First-principles data

Calculations on Y2Ni3RhAs4 (space group No. 115) with r2SCAN yield a V/N of 16.3 A^3/atom.
Calculations on W2AlGe3 (space group No. 99) with r2SCAN yield a V/N of 15.0 A^3/atom.
Calculations on Ba2Se3 (space group No. 12) with r²SCAN+rVV10 yield a V/N of 33.6 A^3/atom.
With r²SCAN+U, we obtain for Rb3MoF7 (space group No. 8) a V/N of 18.3 A^3/atom.
With r2SCAN, we obtain for CaRuIrB2 (space group I-4m2) a V/N of 15.4 A^3/atom.
Calculations on Ba5GeSb2 (space group No. 62) with r²SCAN+rVV10 yield a V/N of 40.6 A^3/atom.
Calculations on NiPdGaAl (space group P4mm) with r2SCAN yield a V/N of 13.1 A^3/atom.
With r2SCAN, we obtain for ZrIrSb (space group No. 216) a V/N of 21.1 A^3/atom.
With r²SCAN+rVV10, we obtain for Ba6RhS2I3 (space group No. 12) a V/N of 38.0 A^3/atom.
Calculations on Sr2CaNpN4 (space group No. 42) with r2SCAN yield a V/N of 16.4 A^3/atom.
With r²SCAN+rVV10, we obtain for SrLaAgS3 (space group No. 11) a V/N of 23.8 A^3/atom.
Calculations on Fe6Ge2B (space group P-62m) with r2SCAN yield a V/N of 11.4 A^3/atom.
With r²SCAN+rVV10, we obtain for C18H14Cl2N2Pd (space group No. 15) a V/N of 10.4 A^3/atom.
With r2SCAN, we obtain for Ba3AgTl2 (space group No. 65) a V/N of 36.9 A^3/atom.
With r²SCAN+rVV10, we obtain for C14H15N5S (space group P-1) a V/N of 9.3 A^3/atom.
Calculations on Cs3ErY2S6 (space group No. 12) with r²SCAN+rVV10 yield a V/N of 28.4 A^3/atom.
Calculations on Y5Si2Bi (space group I4/mcm) with r2SCAN yield a V/N of 26.4 A^3/atom.
Calculations on Bi4As3Se (space group Pm) with r²SCAN+rVV10 yield a V/N of 27.7 A^3/atom.
Calculations on ZrNbGa (space group No. 139) with r2SCAN yield a V/N of 18.9 A^3/atom.
With r2SCAN, we obtain for Sc6Pd5 (space group No. 65) a V/N of 19.1 A^3/atom.
In the lab, RbPO3 (P21/c) shows a volume of 16.50 Å³/atom (diffraction). With r2SCAN, we obtain for rubidium metaphosphate (space group No. 14) a V/N of 16.6 A^3/atom.
With r²SCAN+rVV10, we obtain for ordered K0.5Li0.5NpSe2 (space group No. 63) a V/N of 27.6 A^3/atom.
With r2SCAN, we obtain for Zn6Ga2Al (space group No. 2) a V/N of 15.3 A^3/atom.
With r2SCAN, we obtain for SrPd2In2 (space group C2/m) a V/N of 24.0 A^3/atom.
With r2SCAN, we obtain for Zr3IrAl3Si2 (space group P-62m) a V/N of 16.9 A^3/atom.
Calculations on TbMgSn (space group No. 139) with r2SCAN yield a V/N of 25.6 A^3/atom.
With r2SCAN, we obtain for Rh5In6 (space group Immm) a V/N of 17.6 A^3/atom.
With r2SCAN, we obtain for Hf2Pt3Ag (space group No. 99) a V/N of 17.4 A^3/atom.
Calculations on Ba2Zn2SnSi (space group P-6m2) with r2SCAN yield a V/N of 29.4 A^3/atom.
Calculations on Nb5MnRu10B4 (space group No. 83) with r2SCAN yield a V/N of 13.0 A^3/atom.
With r²SCAN+rVV10, we obtain for Cs2Lu7CCl18 (space group No. 148) a V/N of 26.0 A^3/atom.
Calculations on V4O5F7 (space group No. 1) with r²SCAN+U yield a V/N of 12.5 A^3/atom.